DFT results

According to HSE, Ca3SnSe4 (#47) has a calculated minimum vertical gap between the valence and conduction bands of 1.87 eV and a calculated band gap with SOC of 1.53 eV.

At the HSE level, LuSc2N3 (#164) shows a calculated minimum vertical gap between the valence and conduction bands of 1.80 eV, a crystallographic density Dx of 7.07 g/cm^3 and an energy above the lowest-energy combination of other phases of 27 meV atom⁻¹.

According to HSE, BaMg(SeO3)2 (#14) has a calculated minimum vertical gap between the valence and conduction bands of 5.36 eV and a calculated band gap with SOC of 5.28 eV.

At the HSE level, In2TeO6 (#150) shows a calculated minimum vertical gap between the valence and conduction bands of 3.09 eV.

According to HSE, GePN3 (#4) has a calculated minimum vertical gap between the valence and conduction bands of 5.57 eV.

At the HSE level, Bi3O2F5 (#62) shows a calculated minimum vertical gap between the valence and conduction bands of 4.72 eV.

At the HSE level, RbKCl2 (R-3m) shows a calculated minimum vertical gap between the valence and conduction bands of 6.35 eV.

At the HSE level, chalcostibite CuSbS2 shows a calculated minimum vertical gap between the valence and conduction bands of 1.67 eV. As measured, CuSbS2 (Pnma) has a smallest direct gap of 1.41 eV (orthorhombic chalcostibite, powder, UV-VIS-NIR diffuse reflectance).

At the HSE level, Ca2Ti2O5Cl2 (#139) shows a calculated minimum vertical gap between the valence and conduction bands of 4.37 eV.

According to HSE06+D3, K4CdAs2 (R-3m) has a calculated minimum vertical gap between the valence and conduction bands of 1.48 eV, a calculated band gap with SOC of 1.36 eV, a crystallographic density Dx of 2.76 g/cm^3 and an energy above the lowest-energy combination of other phases of 19 meV atom⁻¹.

According to HSE, double perovskite Ca2InTaO6 has a calculated minimum vertical gap between the valence and conduction bands of 5.85 eV.

At the HSE level, Sn4TeSe3 (#6) shows a calculated minimum vertical gap between the valence and conduction bands of 1.10 eV and a calculated band gap with SOC of 0.69 eV.

At the r²SCAN level, LaRhS3 (#62) shows a calculated minimum vertical gap between the valence and conduction bands of 0.93 eV.

According to HSE06+D3, Cu2ZnGeTe2S2 (#42) has a calculated minimum vertical gap between the valence and conduction bands of 0.57 eV, a calculated band gap with SOC of 0.55 eV, a crystallographic density Dx of 5.55 g/cm^3 and an energy above the lowest-energy combination of other phases of 70 meV atom⁻¹.

According to HSE, YBiO4 (#13) has a calculated minimum vertical gap between the valence and conduction bands of 2.22 eV and a calculated band gap with SOC of 2.20 eV.

According to HSE, SrWN3 (#1) has a calculated minimum vertical gap between the valence and conduction bands of 2.22 eV and a calculated band gap with SOC of 1.92 eV.

According to HSE, Gd2O2Se (#164) has a calculated minimum vertical gap between the valence and conduction bands of 3.36 eV and a calculated band gap with SOC of 3.06 eV. As measured, it has a band gap of 3.6 eV (powder) and an optical gap of 3.6 eV (roughly, at an unstated temperature, on a powder).

According to HSE, AgCuCdSiTe4 (#82) has a calculated minimum vertical gap between the valence and conduction bands of 1.16 eV and a calculated band gap with SOC of 0.93 eV.

According to PBE0, Ba3La8AgF32 (#1) has a calculated minimum vertical gap between the valence and conduction bands of 4.03 eV, a crystallographic density Dx of 5.72 g/cm^3 and an energy above the lowest-energy combination of other phases of 41 meV atom⁻¹.

At the r²SCAN level, Na2PbNiO4 (P2/m) shows a calculated minimum vertical gap between the valence and conduction bands of 0.98 eV.

At the HSE level, Mg6GeO8 (#225) shows a calculated minimum vertical gap between the valence and conduction bands of 6.18 eV.

According to HSE, KLaP2S6 (#14) has a calculated minimum vertical gap between the valence and conduction bands of 3.98 eV.

According to HSE, BaSr2Y2Cu2PtO10 (#8) has a calculated minimum vertical gap between the valence and conduction bands of 3.67 eV.

According to HSE, In3VO7 (#63) has a calculated minimum vertical gap between the valence and conduction bands of 2.80 eV and a calculated band gap with SOC of 2.66 eV.